Si3Ge2Sn (space group #156) | GGA-PBEsol | incompressibility: 71 GPa
PtTiSSe3 (space group #6) | PBEsol+DMFT | largest long-lived d-shell local moment in the paramagnetic state: 0.000 μB | largest instantaneous d-shell moment m_inst: 1.480 μB
Ga2ZnZr (space group #123) | vdW-DF2 | average volume per atom: 18.5 A^3/atom
Mg6La4CuAg (space group Fmm2) | GGA-PBEsol | calculated VBM–CBM gap: 0.00 eV
Al3As3Si3Se2S (space group #157) | rev-vdW-DF2 | m_h* (harmonic average over directions): 0.333 m0 | G_H: 21.12 GPa | E_VRH: 52.39 GPa | highest zone-center phonon frequency of the computed cell: 493.0 cm^-1 | energy relative to the composition-weighted average of AlAsSiS and AlAsSiSe in their P3m1 forms: -1.774 meV/atom | isotropic Poisson ratio (VRH): 0.241
Al2In4As3Sb3 (space group #156) | vdW-DF3-opt2 | calculated VBM–CBM gap: 0.00 eV
GaIr3V2 (space group #123) | optB88-vdW (remark: doubtful: it includes the strain energy of another functional's geometry) | E_form: -0.45 eV atom⁻¹
Th2NiMgN4 (space group #25), applied [001]–[100] shear of +1.5% | HSE (remark: doubtful) | calculated lowest direct bandgap: 0.855 eV
SnCu3 (space group #194), under biaxial strain of +2% in the (0001) plane | PET-OMAD-S (machine-learned potential) (remark: without LO-TO splitting) | maximum zone-center phonon frequency (no LO-TO splitting): 222 cm^-1
AlAu2In (space group #123) | HSE | E_form: -0.09 eV atom⁻¹
MgTe (magnesium telluride) (space group #59) | GGA-PBEsol | average volume per atom: 35.8 A^3/atom [expt.: MgTe (P63mc): volume = 33.00 Å³/atom (diffraction)]
Na3H2At (space group I4/mmm), +2% biaxial strain in the (001) plane, other dimensions held | r2SCAN+rVV10 | strain energy per atom: 3.521 meV/atom | average in-plane stress (tensile positive): 1.238 GPa
CdMgSTe (space group #156), uniaxial strain ε = -0.5% along [0001] | optPBE-vdW | calculated lowest direct bandgap: 0.659 eV
MgCaBa (space group #74) | r²SCAN | total EPC strength λ: 0.407 | 300 K electron mean free path: 3.761 nm
LiN3 (space group C2/m) | r²SCAN | average volume per atom: 10.7 A^3/atom
half-Heusler SnPdHf | PBEsol on HSE06 bands+SOC | isotropically averaged electron mobility μ_e at 300 K: 224.2 cm²/Vs | Tr(μ_h)/3 at T = 300 K: 114.8 cm²/Vs